DFT results

zinc-blende GaN (110) surface, 6.4 Å film by DFT-PBEsol => IP 5.9 eV; vs measured: GaN (P63mc): ionisation energy 7.5 eV (p-type; sum of electron affinity and band gap)
TaAlO4 (space group C2/m) by MACE-MPA-0+D3(BJ) (machine-learned potential) => volume per atom 12 Å³/atom; vs measured: volume 11.73 Å³/atom (diffraction)